Calculated properties

crystal  space group  method  result  expt.
BiYO3  R3c, no. 161  RS-DDH  theoretical widest gap near the Fermi level 4.787 eV; theoretical gap between filled and empty levels 4.787 eV  BiYO3 (defective fluorite-type cubic, Fm-3m): smallest direct gap = 3.6 eV (film, spectroscopic ellipsometry and optical transmission)
PdLa2O2  I4/mmm, no. 139  r2SCAN  theoretical band gap 0.51 eV  -